Br3 Cs1 Sn1 (P21/c) was studied in HSE06 hybrid DFT, where its computed minimum direct energy gap equals 2.84 eV.
Within DFT (PBE), Ag1 F4 K1 (P4/mmm) is found to have a mean atomic volume of 20.3 Å³ per atom. Measurements on Ag1 F4 K1 (I4/mcm) find a volume of 16.17 Å³/atom (diffraction).